ilmenite-type MgGeO3, -0.5% uniaxial strain along [0001]
functional: WC
calculated minimum direct band gap: 4.124 eV
measured: unstrained MgGeO3 (Pbca): optical gap 5.68 eV (polycrystal, 295 K, diffuse reflectance)

PbRuTeO6 in P312, at 2.5 GPa
functional: LAK
atomic volume: 14.1 A^3/atom

Sr6Se3TeS2 in C2/m
functional: PBEsol
transverse elastic wave velocity in the polycrystal: 2.554 km/s
Debye temperature (elastic): 272.1 K

SrNi2Al9 intermetallic in P6/mmm
functional: r²SCAN
density: 3.542 g/cc
average distance from each atom to its closest neighbor: 2.516 Å
unit cell dimension a: 7.868 Å
cell parameter along the c axis: 3.916 Å
mean Ni-site bond distance (CN = 9): 2.461 Å

Pb2CdSTe2 in P-3m1
functional: HSE06
calculated minimum direct band gap: 1.262 eV

Al2S2Te in I41md
functional: r²SCAN
orientationally averaged effective hole mass (harmonic average): 1.757 m_e
Voigt–Reuss–Hill shear modulus: 23.19 GPa
VRH Young's modulus: 55.90 GPa
elastic tensor component C11: 70.43 GPa
elastic tensor component C12: 10.20 GPa

InB4As2P3 in R3m
functional: LDA
formation energy per atom: -0.05 eV/atom

D022-Mn3Ga in I4/mmm
functional: PET-OMat-S (machine-learned potential)
atomic volume: 12.4 A^3/atom